Compound  Space group  measured  Theory  Remark  net spin moment [μB per atom]
Rh3Sn2  P-3m1  -  DFT-r2SCAN  -  0.00
Ca6Zn2In  P-62m  -  r²SCAN+rVV10  -  0.00
Ba₇SrTi₈O₂₄  I4mm  -  DFT-HSE06  -  0.00
La6ZnSi2  P-62m  -  DFT-r2SCAN  -  0.00
La₂GaGe₂  C2/m  -  r²SCAN+rVV10  -  0.00
Zr2NbGe2  P4/mbm  -  DFT-r2SCAN  -  0.00
Ga4Se3  Pnnm  -  r²SCAN+rVV10  -  0.00
okayamalite (Ca₂SiB₂O₇)  -  -  r²SCANh  -  0.00
Sr₄RuPd  C2/c  -  DFT-r2SCAN  the magnetic order is undecided  0.10
ZrAsS  Immm  -  r²SCAN+rVV10  -  0.00
AgCd₂BO₄  I4̄2m  -  DFT-HSE06  -  0.00
Ho₃GaO₆  Cmc2₁  -  DFT-r2SCAN  4f moments left out  0.00
CdAsP  I2₁2₁2₁  -  r²SCAN+rVV10  -  0.00
Cu₂₃Ag₁₇  P1  -  DFT-r2SCAN  -  0.00
FeGaO₃  R3̄  FeGaO3 (orthorhombic Pc2_1n, Pna21): saturation moment per atom = 0.09 μB (ceramic, 5 K, vibrating sample magnetometry)  r²SCAN+U  -  0.00
Li2Ba3Pb5  P4/mbm  -  DFT-r2SCAN  -  0.00
Ho3GeSe2  Immm  -  DFT-r2SCAN  4f moments left out  0.00
MnSb₃  Im3̄  -  DFT-r2SCAN  -  0.00
Fe10GaAl5  I422  -  DFT-r2SCAN  the magnetic order is undecided  1.49
pyrochlore Dy₂Ti₂O₇  -  -  r²SCAN0  4f moments left out  0.00
Ni₂SbTe  P6̄m2  -  DFT-PBEsol  -  0.00
Rh3Te2  Cmcm  -  vdW-DF3-opt2  -  0.00
Ca₂Au₃Ga₂  Cmcm  -  DFT-PBEsol  -  0.00
BaZnB₂O₅  C2  -  DFT-r2SCAN  -  0.00